With DFT-r2SCAN, we obtain for KTlCa₂Br₆ [R3, #146] an atomic volume of 35.1 Å³ per atom. With DFT-r2SCAN, we obtain for Mg₃Al₂P₄ [C2/c, #15] an atomic volume of 19.8 Å³ per atom. With PET-OMat-S (machine-learned potential), we obtain for Fe₂CoPd [Cmmm, #65] ((001) plane strained biaxially by +1%) an atomic volume of 12.8 Å³ per atom. With rev-vdW-DF2, we obtain for zirconium diiodide (ZrI₂) [R3m, #160] an atomic volume of 30.5 Å³ per atom. As measured, ZrI2 (P21/m) has a volume of 31.61 Å³/atom (diffraction). Calculations on CrFe₂Ni₅ [I4/mmm, #139] ((001) plane strained biaxially by -2%) with DFT-PBEsol (remark: doubtful) yield an atomic volume of 10.5 Å³ per atom. With PET-OMat-S (machine-learned potential), we obtain for Ta₂SnTe₄ [Imm2, #44] an atomic volume of 29.2 Å³ per atom. Calculations on Pb₃SeO₆ [R3̄, #148] with SevenNet-l3i5 (machine-learned potential) yield an atomic volume of 15.1 Å³ per atom. With DFT-r2SCAN, we obtain for HgSnGePAs [Pm] an atomic volume of 25.2 Å³ per atom. With PET-OMAD-S (machine-learned potential), we obtain for CuSiP2 [I-42d] an atomic volume of 17.5 Å³ per atom. With DFT-PBEsol, we obtain for Sr₃Zn₄Si₂ [C2/m, #12] an atomic volume of 23.4 Å³ per atom. Calculations on Pt₅Au [Cmmm, #65] with EAM (force field) yield an atomic volume of 15.4 Å³ per atom. Calculations on Ag₃Cu₃Pt [Cmcm, #63] ((100) plane strained biaxially by +1%) with PET-OMat-S (machine-learned potential) yield an atomic volume of 15.0 Å³ per atom. Calculations on KLiAgF6 [P-31c] with PET-MAD-S 1.6 (machine-learned potential) yield an atomic volume of 15.5 Å³ per atom. With DFT-r2SCAN, we obtain for Mo₂InC [P6₃/mmc, #194] an atomic volume of 14.7 Å³ per atom. Calculations on Pb₃GeS₂Se₂ [Cmmm, #65] with DFT-r2SCAN yield an atomic volume of 26.3 Å³ per atom. Calculations on Ti₃Co₃GeSi₂ [P6̄, #174] (ε_[0001] = +3%, uniaxial) with DFT-PBEsol yield an atomic volume of 12.9 Å³ per atom. Calculations on TiTa7 [P4/mmm] (+2% uniaxial strain along [001]) with DFT-PBEsol yield an atomic volume of 17.6 Å³ per atom. Calculations on LaLuCu₂O₅ [Cm, #8] (ε_[010] = +3.6%, uniaxial) with MACE-MPA-0 (machine-learned potential) yield an atomic volume of 13.2 Å³ per atom. With r2SCANh, we obtain for C₃Si [Pmma, #51] ((001) plane strained biaxially by +1.5%) an atomic volume of 8.2 Å³ per atom. With PET-OMat-S (machine-learned potential), we obtain for Ir2Co3PtAl2 [Pmmm] (+0.5% biaxial strain in the (001) plane) an atomic volume of 13.1 Å³ per atom. With rev-vdW-DF2, we obtain for ZrVS₂Se₂ [P3̄m1, #164] ((0001) plane strained biaxially by +2%) an atomic volume of 21.8 Å³ per atom. Calculations on V₄Nb₅ [I4/mmm, #139] with DFT-r2SCAN yield an atomic volume of 16.0 Å³ per atom. With HSE06+D3, we obtain for ordered NbReS₃.₅Te₀.₅ [Pm, #6] (ε_[010] = +1%, uniaxial) an atomic volume of 19.1 Å³ per atom. With DFT-r2SCAN, we obtain for HfCuSn [P6₃/mmc, #194] an atomic volume of 18.1 Å³ per atom. Calculations on ilmenite-type MgSnO3 [R-3] with DFT-r2SCAN yield an atomic volume of 11.3 Å³ per atom. With SOGGA, we obtain for NiCu₄Ag₂In₂ [C2/m, #12] an atomic volume of 14.3 Å³ per atom. Calculations on Al₂Pt [Cmc2₁, #36] with DFT (LDA) yield an atomic volume of 15.4 Å³ per atom. In experiments on Al2Pt (Fm-3m), the volume is 17.20 Å³/atom (diffraction). With DFT-PBEsol, we obtain for AgCu₂Bi₄ [R3̄m, #166] (under an applied pressure of 6 GPa) an atomic volume of 22.3 Å³ per atom. With DFT-PBEsol, we obtain for Nb11Mo [Immm] an atomic volume of 17.3 Å³ per atom. Calculations on mercurous sulfate (Hg₂SO₄) [P2/c, #13] ((001) plane strained biaxially by +1.2%) with MACE-MPA-0+D3(BJ) (machine-learned potential) yield an atomic volume of 17.5 Å³ per atom. When unstrained Hg2SO4 (P2/c) is measured, the volume is 16.61 Å³/atom (diffraction). Calculations on NbW₂Mo₈ [C2/m, #12] ((010) plane strained biaxially by -2.4%) with DFT-r2SCAN yield an atomic volume of 15.4 Å³ per atom. With HSEsol+SOC, we obtain for PtCuAl₂ [Cmme, #67] an atomic volume of 13.5 Å³ per atom.